Simulation summary

When Sc4Rh5In intermetallic (P4/mmm, no. 123) is calculated with PET-OMAD-S+D3(BJ) (machine-learned potential), the heat of formation is -1.0 eV/atom.
When a (110) surface slab of iron germanide (Fe2Ge) (~11 Å thick) is calculated with HISS, the calculated Eg is 0.0 eV.
We ran WC on TaNb7P8 (Amm2) and found that its calculated E_gap (HOMO-LUMO) is 0.000 eV.
We ran HSE06 on Sc4GaAl3N8 (Cm) and found that its unit cell dimension a is 11.38 angstrom, its lattice parameter b is 3.348 angstrom and its cell length c is 11.38 angstrom.
We ran r²SCAN on the (100) surface plane of Ca2Rh2Zn intermetallic (C2/c, no. 15) (d_slab = 14.1 Å) and found that its average nearest-neighbor distance ⟨dNN⟩ is 2.650 angstrom, its slab thickness between the outermost nuclei is 12.39 angstrom and its min. internuclear distance is 2.447 angstrom.
We ran HSE06 on the neutral point defect Fe_Ni (site 2 of 2) in FeRhNi6 intermetallic (P-6m2, no. 187) (supercell size: 24 atoms) (remark: doubtful: the cells may be in different spin or electronic states, so their differences needn't come from the stated change) and found that its density of states within about 0.4 eV of the Fermi energy is 0.252 states/eV per atom, its spin polarisation of the electronic states near the Fermi level is -23.59 % and its cell spin magnetic moment is 31.07 μ_B.
When the (10-10) surface plane of Y3PtAu2In3 intermetallic (P-62m, no. 189) (d_slab = 6.6 Å) is calculated with PBEsol (remark: doubtful), the density of states within about 0.2 eV of the Fermi energy is 1.081 states/eV per atom.
When the AlInBP3 (010) surface (Imm2, no. 44) (d_slab = 9.2 Å) is calculated with r²SCAN, the surface energy per unit area is 0.8 J/m2.
When the neutral point defect Vac_Fe in iron copper antimonide (Fe3CuSb12) (R-3, no. 148) (supercell size: 32 atoms) is calculated with r²SCAN (remark: doubtful), the density of states within about 0.4 eV of the Fermi energy is 0.367 states/eV per atom, the spin polarisation of the electronic states near the Fermi level is -1.03 %, the cell spin magnetic moment is 1.33 μ_B and the highest spin magnetic moment among all atomic sites is 1.704 μ_B.
We ran DD-RSH-CAM on the point defect Cl_H (site 1 of 3) in francium rubidium hydride (FrRb4H5) (Immm, no. 71) (site fraction 1/15) and found that its calculated widest DOS gap near the Fermi level EF is 5.598 eV and its calculated E_gap (HOMO-LUMO) is 5.598 eV.
We ran optPBE-vdW on a neutral Li interstitial in Na2CS3 (C2/c) (36-atom cell, from the pure elements) (remark: doubtful: it includes the strain energy of another functional's geometry) and found that its ΔEf is -0.6 eV.
We ran PBEsol on lanthanum antimonide (La2Sb) (I4/mmm, no. 139) and found that its heat of formation is -0.9 eV/atom. When La2Sb (I4/mmm) is measured, the formation enthalpy is -293.8 kJ/mol (300 K, direct-reaction isoperibol calorimetry).